Simulation summary

Task: estimate the MACE-MPA-0 (machine-learned potential) result for Hf2GaC (space group P63/mmc).
Answer: mean atomic volume 16.4 Å³/atom

Task: estimate the MS-B86bl result for TaAs (space group I41md).
Answer: mean atomic volume 17.2 Å³/atom

Task: estimate the r2SCAN+SOC result for CuPdTi (space group I4mm).
Answer: mean atomic volume 14.2 Å³/atom

Task: estimate the DFT-r2SCAN result for HfMo2PtS8 (space group C2/m).
Answer: mean atomic volume 20.3 Å³/atom

Q: What does DFT-HSE06 give for Ti3Zn2Ga (space group P4/mmm) (+1.5% biaxial strain in the (001) plane)?
A: The mean atomic volume is 15.6 Å³/atom.

Task: estimate the DFT-r2SCAN result for S8Sn3Ti (space group R-3m).
Answer: mean atomic volume 22.9 Å³/atom

Task: estimate the DFT-HSE06 result for TiZnZr (space group I4mm).
Answer: mean atomic volume 18.4 Å³/atom

Q: What does DFT-PBEsol give for cubic Mn2RuSn (space group F-43m)?
A: The mean atomic volume is 14.5 Å³/atom.

Task: estimate the SevenNet-l3i5 (machine-learned potential) result for CMo2Si2Y (space group P4/mmm).
Answer: mean atomic volume 15.6 Å³/atom

Task: estimate the MS2 result for AsIrLiSc (space group F-43m).
Answer: mean atomic volume 14.8 Å³/atom

Task: estimate the DFT-r2SCAN result for C2CsKPd (space group P3m1).
Answer: mean atomic volume 27.0 Å³/atom

Q: What does DFT (LDA) give for Co2CrS4 (space group P-42m) (remark: doubtful: it relaxed to a cell whose proportions differ from the given one's by over 8%)?
A: The mean atomic volume is 17.0 Å³/atom.

Task: estimate the r2SCAN+rVV10 result for InZnZr2 (space group P4/mmm).
Answer: mean atomic volume 19.9 Å³/atom

Q: What does DFT-PBEsol give for Rb3SbSe4 (space group I-43m)?
A: The mean atomic volume is 34.8 Å³/atom.

Q: What does DFT-PBEsol give for As2Ga2In5Sb5 (space group R3m)?
A: The mean atomic volume is 31.0 Å³/atom.

Task: estimate the DFT-PBEsol result for C3Si5 (space group R3m).
Answer: mean atomic volume 12.2 Å³/atom

Q: What does DFT-r2SCAN give for Mo5Pt (space group Cmmm)?
A: The mean atomic volume is 15.6 Å³/atom.

Task: estimate the BEEF-vdW result for MoSeTe (space group P-3m1).
Answer: mean atomic volume 24.1 Å³/atom

Task: estimate the MS-B86bl result for barium indium oxide (Ba2In2O5) (space group Ima2).
Answer: mean atomic volume 17.5 Å³/atom
In experiments on it, the volume is 16.97 Å³/atom (diffraction).

Task: estimate the DFT-HSE06 result for Ga2In6Mn (space group P-62m).
Answer: mean atomic volume 23.8 Å³/atom

Q: What does DFT-PBEsol give for AgHf2Ti (space group P4/mmm)?
A: The mean atomic volume is 18.9 Å³/atom.

Q: What does HSEsol give for AuCuGa (space group P3m1)?
A: The mean atomic volume is 14.7 Å³/atom.

Task: estimate the r2SCAN+SOC result for As2AuGe (space group C2/m) (under biaxial strain of +3% in the (100) plane).
Answer: mean atomic volume 21.2 Å³/atom

Task: estimate the r2SCAN+SOC result for Ag4CuIn3 (space group P-6m2).
Answer: mean atomic volume 19.6 Å³/atom

Q: What does DFT-PBEsol give for Ga2Te5 (space group I4/m)?
A: The mean atomic volume is 29.9 Å³/atom.

Task: estimate the DFT-HSE06 result for In3AlNSb3 (space group Amm2).
Answer: mean atomic volume 27.9 Å³/atom

Task: estimate the DFT (LDA) result for CuNi3Sn2 (space group P6/mmm).
Answer: mean atomic volume 15.1 Å³/atom

Q: What does PET-OMat-S (machine-learned potential) give for In2LaPdSi (space group Imm2)?
A: The mean atomic volume is 22.6 Å³/atom.

Q: What does DFT-PBEsol give for zinc-blende AlAs (space group F-43m) (+0.75% biaxial strain in the (001) plane)?
A: The mean atomic volume is 23.1 Å³/atom.
When unstrained AlAs (F-43m) is measured, the volume is 22.67 Å³/atom (diffraction).

Q: What does DFT-PBEsol give for calcium ferrite-type strontium indium oxide?
A: The mean atomic volume is 13.2 Å³/atom.
As measured, it has a volume of 13.10 Å³/atom (diffraction).

Q: What does DFT (LDA) give for CGaOY (space group R-3m)?
A: The mean atomic volume is 13.1 Å³/atom.

Task: estimate the DFT-HSE06 result for AsOsSe (space group P21/c).
Answer: mean atomic volume 17.5 Å³/atom